Calculated properties

zinc-blende ZnSe (biaxial ε∥ = +1%, (001) plane) was studied in DFT (r2SCAN), where its V/N equals 22.9 Å³/atom. In experiments on unstrained ZnSe (F-43m), the volume is 22.55 Å³/atom (diffraction).

α-Sn was studied in GFN1-xTB (tight binding), where its V/N equals 34.4 Å³/atom. Experimentally, Sn (Fd-3m) has a volume of 34.19 Å³/atom (diffraction).

silver subfluoride (Ag2F) was studied in PET-OMAD-S (machine-learned potential), where its V/N equals 14.3 Å³/atom. Experiment gives it a volume of 14.56 Å³/atom (diffraction).

Within Stillinger-Weber (force field), ordered CdS0.5Te0.5 (No. 115) (biaxial ε∥ = +0.75%, (001) plane) is found to have a V/N of 29.4 Å³/atom.